Computed values

| compound | space group | case | functional | remark | result | observed |
|---|---|---|---|---|---|---|
| HfZrCN | Pmma | - | OFR2 | - | atomic volume 12 Å3/atom | - |
| Rb2MnI4 | I4/mmm | - | PBEsol | - | directional harmonic mean hole mass ⟨1/mh*⟩⁻¹ 0.955 mₑ; Voigt–Reuss–Hill shear modulus 5.47 GPa; polycrystalline Young's modulus (Hill) 14.61 GPa; highest zone-center phonon frequency of the computed cell 150.1 cm⁻¹; max. atomic spin moment ms 4.349 μ_B; Voigt-Reuss-Hill Poisson ratio ν_VRH 0.335 | - |
| Fe2CoGe | P4/mmm | - | PBEsol | - | atomic volume 11 Å3/atom | - |
| Ba2AgAs | R-3m | - | PET-OMAD-S (machine-learned potential) | - | c44 15.98 GPa; Voigt-Reuss-Hill Poisson ratio ν_VRH 0.294; isotropic aggregate VP 2.749 km s⁻¹; polycrystalline transverse sound velocity 1.484 km s⁻¹; θD from the mean sound velocity 146.6 K | - |
| W2Si | P-3m1 | on the lattice of W2Al | PBEsol | - | density of states within about 0.2 eV of the Fermi energy 0.680 states/eV per atom; Fermi velocity averaged over the Fermi surface 6.193 10⁵ m/s; orientationally averaged unscreened plasma frequency 7.365 eV; ωp (basal plane) 6.908 eV; ωp ∥ c 8.204 eV; mean ρ0 × λ over crystal directions 6.454 10⁻¹⁶ Ω m² | - |
| ordered In0.2Ga0.8Sb | R3m | - | PBEsol | - | wavenumber of the lowest-lying optical phonon at the Brillouin zone centre (negative if imaginary) 28.18 cm⁻¹; isotropic average of the lattice thermal conductivity tensor at room temperature 12.74 W m-1 K-1; lattice thermal conductivity perpendicular to the c axis at room temperature 13.97 W m-1 K-1; average lattice thermal conductivity of the isotopically pure crystal at room temperature 12.91 W m-1 K-1 | In0.2Ga0.8Sb (alloy, F-43m): thermal conductivity = 0.068 W/(cm K) (polycrystal, 300 K) |
| PtSn2 | Pnnm | - | r2SCAN | - | density of states within about 0.2 eV of the Fermi energy 0.478 states/eV per atom | - |
| In2GaAlSb4 | Pm | - | PET-OMat-S (machine-learned potential) | - | wavenumber of the lowest-lying optical phonon at the Brillouin zone centre (negative if imaginary) 27.78 cm⁻¹ | - |
| InNbO4 | P2/c | +4.5% shear strain between [100] and [010] | CAM-B3LYP | - | calculated Eg^dir 8.248 eV; E_strain 4.534 meV/atom; shear component of the stress tensor 2.707 GPa | - |
| Sr4Ag3AuP2Sb2 | Imm2 | - | HSE06 | - | atomic volume 26 Å3/atom | - |
| Ca2HfSe4 | I4/mmm | - | MACE-MPA-0 (machine-learned potential) | - | ΔHf -1.5 eV/atom | - |
| Ti4PN2S | P-6m2 | - | MACE-MPA-0 (machine-learned potential) | - | B0 193 GPa | - |
| LaAlGe | I41md | - | r2SCAN | - | crystallographic density Dx 5.601 g cm⁻³; mean nearest-neighbour (NN) spacing 2.738 Å; cell length a 4.378 Å; c 14.76 Å; average distance from the Al site to its 3 nearest neighbors 2.494 Å | a = 4.334, c = 14.81 Å (LaPtSi-type tetragonal, single crystal, 250 K, single-crystal x-ray diffraction) |
| TaVWRu | P4mm | uniaxial [110] strain of -3% | r2SCAN | - | wavenumber of the lowest-lying optical phonon at the Brillouin zone centre (negative if imaginary) 112.6 cm⁻¹ | - |
| V2O | P-3m1 | on the lattice of Ti2O | HSE06 | - | wavenumber of the lowest-lying optical phonon at the Brillouin zone centre (negative if imaginary) -191.3 cm⁻¹ | - |
| LiScIrAs | F-43m | - | WC | - | density of states within about 0.2 eV of the Fermi energy 0.080 states/eV per atom | - |
| In2Ga3As4Sb | R3m | - | optB88-vdW | doubtful: it includes the strain energy of another functional's geometry | ΔHf -0.2 eV/atom | - |
| Fr6H2BrCl3 | Cm | biaxially strained by +3% in the (100) plane | r2SCAN | - | atomic volume 44 Å3/atom | - |
| Hf4SiC2S | P-6m2 | - | BEEF-vdW | - | ΔHf -1.1 eV/atom | - |
| CaNiPb | P4/nmm | - | WC | - | atomic volume 22 Å3/atom | - |
| half-Heusler ZrRuTe | - | - | WC | - | atomic volume 21 Å3/atom | - |
| Ba2CaS3 | Immm | - | r2SCAN | - | ΔHf -2.4 eV/atom | - |
| Mg2Zn4Se3Te3 | P3m1 | - | PBEsol | - | effective mass of electrons 0.11 mₑ | - |
| SO3 | P21/c | biaxially strained by +1% in the (010) plane | r²SCAN+D3(BJ) | - | d_max from O to its first coordination shell 1.631 Å; (010) out-of-plane strain -0.130 % | - |